Calculated properties

AlInN2 [Cm], +0.75% biaxial strain in the (001) plane by r²SCAN (remark: without LO-TO splitting) -> highest zone-center phonon 710 cm⁻¹
Ag-Co-Al compound Ag₂CoAl [P3m1, #156], at 2.5 GPa by SCAN -> density of states within about 0.2 eV of the Fermi level 0.456 states/eV per atom, mean Fermi velocity 5.104 10⁵ m/s, spin polarisation near the Fermi level -26.60 %, largest spin moment on one atom 1.528 μB
RuSbAs [Pmn2₁, #31], -2% biaxial strain in the (010) plane by GGA-PBE -> volume 19 Å³ per atom
tantalum tungsten oxide TaWO₄ [P4̄2₁m, #113], +3% uniaxial strain along [100] by r²SCAN -> density of states within about 0.4 eV of the Fermi level 0.343 states/eV per atom, energy relative to the unstrained cell 5.897 meV/atom, uniaxial stress, positive in tension 5.771 GPa
CdHgZn2S4 [P3m1] by GGA-PBEsol -> volume 22 Å³ per atom
WGePbO₆ [P2, #3], at 2 GPa by GGA-PBE (remark: doubtful) -> electron effective mass 2.39 electron masses
calcium zinc nitride Ca₂ZnN₂ [I4/mmm, #139] by GGA-PBE -> lowest optical phonon at the zone centre (negative if imaginary) 154.6 cm⁻¹
tetragonal SrC2 [I4/mmm] by PBEsol+D4 (remark: without LO-TO splitting) -> highest zone-center phonon 1867 cm⁻¹; vs experiment: highest zone-centre phonon = 1850 cm⁻¹ (powder)
wurtzite Si₀.₅Ge₀.₅ by GGA-PBEsol -> hole mass (harmonic mean over directions) 0.171 m_e, shear modulus (Hill average) 57.24 GPa, Young's modulus (Hill average) 139.1 GPa, elastic constant C11 167.8 GPa, elastic constant C12 45.42 GPa
ordered Hf₀.₅Zr₀.₅O₂ [P2₁/c, #14] by vdW-DF-cx (remark: doubtful: it includes the strain energy of another functional's geometry) -> formation energy -3.6 eV per atom
ordered Mg₀.₅Zn₀.₅O [R3m, #160], -4.5% biaxial strain in the (0001) plane by GW (G₀W₀@PBE) -> theoretical smallest direct gap 3.362 eV; vs experiment: Mg0.5Zn0.5O (alloy, P63mc): band gap = 4.5 eV (film)
Cd₃H₄O₅ [P3̄m1, #164] by GW (G₀W₀@PBE) -> theoretical smallest direct gap 1.906 eV
Co-Al compound CoAl₃ [R3̄m, #166] by PET-OMat-S (machine-learned potential) -> bulk modulus 103 GPa
titanium tungsten silicide TiWSi [P6̄2m, #189] by RPBE -> volume 15 Å³ per atom
platinum cadmium selenide Pt₂CdSe₃ [P3̄m1, #164] by PET-OMat-S (machine-learned potential) -> bulk modulus 55 GPa
H2SeO3 [P1] by rev-vdW-DF2 -> theoretical band gap 4.2 eV
ordered PbZr₀.₅Ti₀.₅O₃ [P4mm, #99], +1.2% biaxial strain in the (001) plane by GGA-PBEsol -> hole mass (harmonic mean over directions) 0.530 m_e
2H-GaAs by GGA-PBEsol -> longitudinal speed of sound in a polycrystal 4.890 km/s, transverse speed of sound in a polycrystal 2.841 km/s, elastic Debye temperature 331.6 K; vs experiment: GaAs (F-43m): longitudinal speed of sound = 5.24 km/s, transverse speed of sound = 3.35 km/s (single crystal, 300 K, piezoelectrically active shear mode); GaAs (zinc blende, F-43m): Debye temperature = 348 K (from elastic constants)
Ni-Fe compound Ni₃Fe [R3̄m, #166], at 9 GPa by WC -> magnetic moment 1.1 μB per atom; vs experiment: Fe0.25Ni0.75 (Pm-3m) at ambient pressure: saturation moment per atom = 1.22 μB (single crystal, 300 K, atomically ordered, volume magnetization)
Ni-Zn compound NiZn [P4/mmm, #123], on the lattice of PdZn by GGA-PBEsol -> density of states within about 0.2 eV of the Fermi level 0.369 states/eV per atom, mean Fermi velocity 6.639 10⁵ m/s, shear modulus (Hill average) 38.06 GPa, Young's modulus (Hill average) 94.99 GPa, elastic constant C11 107.8 GPa, elastic constant C12 28.20 GPa
BiSbSe₃, two-dimensional structure, +2% uniaxial strain along a shortest lattice vector, other dimensions held by GGA-PBE -> electron affinity 5.2 eV
niobium tungsten molybdenum sulfide NbW₂MoS₈ [Pmm2, #25] by r²SCAN+D3(BJ) -> formation energy -1.1 eV per atom
barium strontium tantalum oxide Ba₃SrTa₂O₉ [P6₃/mmc, #194], -2.4% biaxial strain in the (10-10) plane by r²SCAN -> lattice constant c 15.51 Å, density 6.864 g/cm³, mean distance to the nearest neighbour 2.152 Å, shortest distance from Ba to its first shell of neighbours 2.757 Å, longest distance from Ba to its first shell of neighbours 3.137 Å; vs experiment: unstrained Ba3SrTa2O9 (P63/mmc): a = 6.079, c = 15.32 Å (diffraction)
WGeSi [Cm, #8] by MS2 -> density of states within about 0.4 eV of the Fermi level 0.187 states/eV per atom